Task: estimate the HSE06 result for rhombohedral F6RhSb (R-3) (remark: doubtful: it relaxed to a cell whose proportions differ from the given one's by over 8%).
Answer: computed energy band gap 3.46 eV

Q: What does HSE06 give for Hf3ZrCN3 (Pm-3m)?
A: The computed energy band gap is 0.00 eV.

Q: What does HSE06 give for monoclinic O3Sn2 (P2_1/c) (-2.25% biaxial strain in the (001) plane)?
A: The computed energy band gap is 2.15 eV.

Task: estimate the HSE06 result for monoclinic CaCoO8S2 (C2/m).
Answer: computed energy band gap 4.95 eV

Task: estimate the HSE12s result for tetragonal SZr (P4/nmm).
Answer: computed energy band gap 0.00 eV
When SZr (NaCl type, Fm-3m) is measured, the band gap is 0 eV (a metal, no gap).

Task: estimate the B3LYP+SOC result for high-temperature hexagonal Al2BaO4 (+0.75% uniaxial strain along [1-100]).
Answer: computed energy band gap 5.87 eV
Experiment gives unstrained Al2BaO4 (P63) a band gap of 5.8 eV (approximate).

Task: estimate the PBEsol+SOC result for hexagonal Co2Si (P-62m).
Answer: computed energy band gap 0.00 eV
Experimentally, Co2Si (Pnma) has a band gap of 0 eV (metallic, no gap).

Q: What does DD-r²SCANH give for trigonal Al2GaP3 (P3m1)?
A: The computed energy band gap is 2.42 eV.

Q: What does r2SCAN give for RbHS (P21/m) (on the lattice of KHS)?
A: The computed energy band gap is 3.98 eV.

Task: estimate the PBEsol result for C15 LaRh2 (Fd-3m).
Answer: computed energy band gap 0.00 eV
Measurements on LaRh2 (Fd-3m) find a band gap of 0 eV (a metal, no gap).

Q: What does DD-r²SCANH give for rhombohedral ordered Mg0.5Hg0.5S (R3m)?
A: The computed energy band gap is 1.96 eV.

Q: What does HSE12s+SOC give for orthorhombic Pd5Ta (Cmmm) (+1.6% biaxial strain in the (010) plane)?
A: The computed energy band gap is 0.00 eV.

Task: estimate the r²SCAN+D3(BJ) result for IrSF (P3m1) (at 6 GPa).
Answer: computed energy band gap 1.19 eV

Task: estimate the HSE06 result for tetragonal Mo2PtTi3 (P4/mmm) (at 4 GPa).
Answer: computed energy band gap 0.00 eV

Q: What does HSE06 give for KScS2 (P-3m1)?
A: The computed energy band gap is 2.90 eV.

Q: What does HSEsol give for monoclinic ordered GaP0.5As0.5 (Cm)?
A: The computed energy band gap is 1.70 eV.
Experimentally, GaP0.5As0.5 (alloy, F-43m) has a band gap of 2.05 eV.

Q: What does evGW0@r²SCAN give for tetragonal AgCuSc2Se4 (I-42m)?
A: The computed energy band gap is 2.53 eV.

Task: estimate the PBEsol result for monoclinic ordered Al0.5Sc0.5N (C2/m) (+3% biaxial strain in the (100) plane).
Answer: computed energy band gap 0.72 eV

Q: What does HSE06 give for trigonal O9SnSr3Ti2 (P-3m1) (-3.6% uniaxial strain along [11-20], other dimensions held)?
A: The computed energy band gap is 4.20 eV.

Q: What does PBEsol give for orthorhombic CoCrNb (Imma) (at 6 GPa)?
A: The computed energy band gap is 0.00 eV.

Q: What does M06-HF give for orthorhombic Cu2SSe2Sn (Cmc2_1)?
A: The computed energy band gap is 6.01 eV.

Task: estimate the HSE06 result for orthorhombic HgTe (Pmmn).
Answer: computed energy band gap 0.50 eV
In the lab, HgTe (phase not stated) shows a band gap of 0.0 eV (zero-gap material).

Task: estimate the DD-RSH-CAM result for monoclinic ordered Cd0.4Zn0.6O (Cm).
Answer: computed energy band gap 2.45 eV
Measurements on Cd0.4Zn0.6O (alloy, wurtzite, P63mc) find an optical gap of 2.95 eV (direct, electrodeposited polycrystalline film, optical transmission).

Task: estimate the r2SCAN result for cubic BaCsHgSb (F-43m).
Answer: computed energy band gap 0.99 eV

Task: estimate the PBEsol result for rhombohedral Co3CuTa2 (R-3m).
Answer: computed energy band gap 0.00 eV

Task: estimate the HSE06 result for HfPt2Au (I4/mmm) (-0.5% biaxial strain in the (001) plane).
Answer: computed energy band gap 0.00 eV

Task: estimate the PBEsol result for trigonal Cd3Hg2S8Zn3 (P3m1) (at 3 GPa).
Answer: computed energy band gap 0.61 eV

Task: estimate the HSE06 result for monoclinic Ba2BiNbO6 (C2/m).
Answer: computed energy band gap 3.11 eV
Measurements on Ba2BiNbO6 (double perovskite, R-3) find a band gap of 2.8 eV (film, 300 K, UV-vis-NIR absorption).

Task: estimate the GW (G0W0 from r²SCAN) result for PdSe2Br6 (P-1) (at 3 GPa).
Answer: computed energy band gap 1.75 eV

Task: estimate the DSH result for Sr3CdIn6O12Te (R3m).
Answer: computed energy band gap 3.18 eV

Task: estimate the HISS+SOC result for RbCsAg3AuAs2 (Cm).
Answer: computed energy band gap 1.52 eV

Task: estimate the LAK result for Mg3ZnO4 (C2/m).
Answer: computed energy band gap 4.35 eV